Simulation summary

PBEsol predicts that a neutral Zn-on-Ag antisite (Zn_{Ag}) (14-fold site) in LaAg9Zn3 (No. 2) (simulation box of 26 atoms) has a DOS within ~0.4 eV of EF of 0.407 states/eV per atom.
As measured, U2PN2 (P-3m1) has an ordered moment of 1.7 μB (for U, 4 K, neutron diffraction). r2SCAN predicts that U2PN2 (No. 164) has a DOS within ~0.2 eV of EF of 0.721 states/eV per atom, a spin polarisation near the Fermi level of 96.72 % and a largest local spin magnetic moment μ_spin of 1.509 μB.
r2SCAN gives Ti on the Mo site (Ti_{Mo}) in V7Mo (No. 166) (sublattice concentration 1/4) a substitution energy of 0.50 eV.
PBEsol predicts that Ba2Pd3AgIn4 (No. 21) has a DOS within ~0.4 eV of EF of 0.581 states/eV per atom.
PET-MAD-S 1.6 (machine-learned potential) predicts that Ca2Pd3Ga (No. 166) has a bulk modulus B0 of 88 GPa.
HISS gives the (010) surface of V3Cu (Cmmm) (5.8 Å film) an electron work function of 4.36 eV.
HISS predicts that a (010) slab of AgZnGaS3 (No. 8) (slab thickness = 7.6 Å) has a calculated Eg of 3.59 eV.
r2SCAN gives Mg3Au12In (No. 123) a DOS within ~0.4 eV of EF of 0.306 states/eV per atom.
PBEsol predicts that HfTiAu10Zn8 (I4/mmm) (remark: doubtful) has a DOS within ~0.4 eV of EF of 0.387 states/eV per atom and a formation energy referenced to the P4/mmm phases of HfAu5Zn4 and TiAu5Zn4 of -0.841 meV atom⁻¹.
HSEsol predicts that a (11-20) film of PdAuCuSn2 (roughly 9 angstroms thick, using the ordered phase's crystallographic axes, outermost tin atoms replaced by bismuth) has a calculated Eg of 0.00 eV.
vdW-DF-C09 gives a (010) slab of YBiO4 (No. 15) (slab thickness = 16.6 Å) an ionization potential of 6.89 eV.
HSE06 gives Hf4InC2Sb (No. 187) a DOS within ~0.2 eV of EF of 0.295 states/eV per atom.